When Zn$_{3}$Be$_{2}$S$_{4}$Se in I$\bar{4}$m2, #119 is calculated with PBEsol, the computed lowest direct band-gap energy E$_{dir}$ is 2.714 eV. We ran optB88-vdW on HgTeSe$_{2}$ in C2/m, #12 (remark: doubtful: the gap is so narrow that the bands may be crossed or inverted) and found that its computed lowest direct band-gap energy E$_{dir}$ is 0.238 eV. When InAl$_{3}$Te$_{4}$ in P6$_{3}$mc, #186 is calculated with HSE06+D3(BJ), the computed lowest direct band-gap energy E$_{dir}$ is 1.986 eV and the median optical excitation energy is 4.764 eV. We ran PBEsol on LiAlSe2 in I-42d, tetragonal (uniaxial [100] strain of -0.8%) and found that its computed lowest direct band-gap energy E$_{dir}$ is 2.918 eV. When unstrained LiAlSe2 (Pna21) is measured, the band gap is 3.6 eV (powder, optical band gap). We ran LDA on C$_{2}$H$_{6}$Cd in P2$_{1}$/c, #14 and found that its computed lowest direct band-gap energy E$_{dir}$ is 3.740 eV. We ran LDA on ZrS$_{2}$I$_{2}$ in P$\bar{1}$, #2 (+1.5% equibiaxial strain in (001)) and found that its computed lowest direct band-gap energy E$_{dir}$ is 1.198 eV. We ran HSE06+D3(BJ) on C6H11NO2 in P-1 (+1% uniaxial strain along [010]) (remark: doubtful: a label or description may not fit the structure that was computed) and found that its computed lowest direct band-gap energy E$_{dir}$ is 6.600 eV and its directional harmonic mean hole mass ⟨1/m$_{h}$*⟩⁻¹ is 3.627 mₑ. We ran r²SCAN+D3(BJ)-ATM on Na$_{3}$VTe$_{4}$ in I$\bar{4}$3m, #217 and found that its computed lowest direct band-gap energy E$_{dir}$ is 0.298 eV. When Ga$_{2}$SiO$_{5}$ in Pnma, #62 is calculated with HSE06, the computed lowest direct band-gap energy E$_{dir}$ is 5.498 eV. When HfGeSi$_{2}$O$_{8}$ in Pm, #6 is calculated with HSE06, the computed lowest direct band-gap energy E$_{dir}$ is 3.715 eV and the directional harmonic mean hole mass ⟨1/m$_{h}$*⟩⁻¹ is 1.563 mₑ. When Na$_{2}$PbBr$_{4}$ in C2/m, #12 is calculated with PBE0, the computed lowest direct band-gap energy E$_{dir}$ is 4.508 eV. We ran LDA on C$_{5}$H$_{5}$NO in P4$_{1}$2$_{1}$2, #92 (pressurized to 6 GPa) and found that its computed lowest direct band-gap energy E$_{dir}$ is 3.075 eV. When K2HgGeSe4 in I-42m is calculated with HSE12, the computed lowest direct band-gap energy E$_{dir}$ is 2.937 eV. When CdZnSSe in P63mc is calculated with PBE0, the computed lowest direct band-gap energy E$_{dir}$ is 2.857 eV. As measured, Cd0.5Zn0.5S0.5Se0.5 (wurtzite, P63mc) has a band gap of 2.43 eV (film, 300 K, optical transmission). We ran DD-r²SCANH on LaKF$_{4}$ in P4/mmm, #123 (constrained to the LaAgF$_{4}$ lattice) and found that its computed lowest direct band-gap energy E$_{dir}$ is 12.48 eV. When PbTiAs$_{2}$O$_{8}$ in C2/m, #12 is calculated with DD-PBE0, the computed lowest direct band-gap energy E$_{dir}$ is 4.686 eV and the median optical excitation energy is 9.385 eV. We ran HSE06 on Ge$_{3}$Cl$_{2}$Br$_{4}$ in P$\bar{3}$m1, #164 (+1.2% equibiaxial strain in (0001)) and found that its computed lowest direct band-gap energy E$_{dir}$ is 3.125 eV. When Ga4AlSb2As3 in Imm2 is calculated with r²SCAN, the computed lowest direct band-gap energy E$_{dir}$ is 0.622 eV. We ran revM06 on C8H26Al2N4 in P-1 (at 4.5 GPa) and found that its computed lowest direct band-gap energy E$_{dir}$ is 7.182 eV. We ran LDA on Rb$_{2}$O$_{8}$IBr in I$\bar{4}$m2, #119 (constrained to the Cs$_{2}$O$_{8}$IBr lattice) and found that its computed lowest direct band-gap energy E$_{dir}$ is 2.632 eV. When CaAgTeF in P4/nmm, #129 (+1% strain along [001], no Poisson relaxation) is calculated with HSE06, the computed lowest direct band-gap energy E$_{dir}$ is 2.116 eV, the elastic strain energy is 0.333 meV per atom and the uniaxial stress σ (positive in tension) is 0.735 GPa. When CH$_{4}$N$_{2}$Se in Pmc2$_{1}$, #26 (constrained to the CH$_{4}$N$_{2}$S lattice) is calculated with r²SCAN+D3(BJ) (remark: doubtful: a control may not isolate what it is meant to, or may not be quite as described), the computed lowest direct band-gap energy E$_{dir}$ is 3.176 eV. We ran DSH on C13H12N2O2 in P-1 (at 3 GPa) and found that its computed lowest direct band-gap energy E$_{dir}$ is 4.810 eV. We ran rVV10 on C$_{2}$H$_{6}$Br$_{5}$SeTa in Cmc2$_{1}$, #36 and found that its computed lowest direct band-gap energy E$_{dir}$ is 1.843 eV. We ran HSE06@PBE on C$_{6}$NH$_{6}$Br$_{3}$ in P2$_{1}$/m, #11 (-1% equibiaxial strain in (001)) and found that its computed lowest direct band-gap energy E$_{dir}$ is 4.471 eV. When CIN in P4/nmm, #129 (constrained to the CBrN lattice) is calculated with optB88-vdW, the computed lowest direct band-gap energy E$_{dir}$ is 4.474 eV. When C$_{9}$H$_{6}$AuClN$_{3}$PS$_{3}$ in P$\bar{1}$, #2 (pressurized to 6 GPa) is calculated with HSE06+D3, the computed lowest direct band-gap energy E$_{dir}$ is 3.641 eV and the directional harmonic mean hole mass ⟨1/m$_{h}$*⟩⁻¹ is 1.325 mₑ. When POCl$_{3}$ in Pmn2$_{1}$, #31 (pressurized to 1.5 GPa) is calculated with rev-vdW-DF2, the computed lowest direct band-gap energy E$_{dir}$ is 4.372 eV. When Ca$_{2}$BO$_{3}$F in R$\bar{3}$c, #167 is calculated with HSE06, the computed lowest direct band-gap energy E$_{dir}$ is 5.098 eV, the Voigt–Reuss–Hill shear modulus is 9.19 GPa, the VRH-averaged elastic modulus E is 26.14 GPa, the elastic constant C$_{11}$ is 83.37 GPa, the elastic constant C$_{12}$ is 42.06 GPa and the elastic constant C$_{13}$ is 43.54 GPa. When barium titanate (BaTiO$_{3}$) in Amm2, #38 (+3.6% shear deformation between [001] and [010]) is calculated with GLLB-SC, the computed lowest direct band-gap energy E$_{dir}$ is 4.614 eV. In the lab, unstrained BaTiO3 (tetragonal, P4mm) shows a smallest direct gap of 3.05 eV (single crystal, 298 K, from k^2 extrapolation, optical absorption edge). We ran HSE06+D3 on C9H6FNO3S in P-1 and found that its computed lowest direct band-gap energy E$_{dir}$ is 4.167 eV. We ran PBEsol on Al$_{2}$SbBi in P$\bar{4}$m2, #115 (constrained to the Ga$_{2}$SbBi lattice) and found that its computed lowest direct band-gap energy E$_{dir}$ is 0.625 eV.